According to DFT-r2SCAN, InCu4Mg [F-43m] has a volume per atom of 14 A^3/atom.
At the DFT-HSE06 level, triclinic CaGe2O5 shows a volume per atom of 11 A^3/atom. In the lab, it shows a volume of 11.35 Å³/atom (diffraction).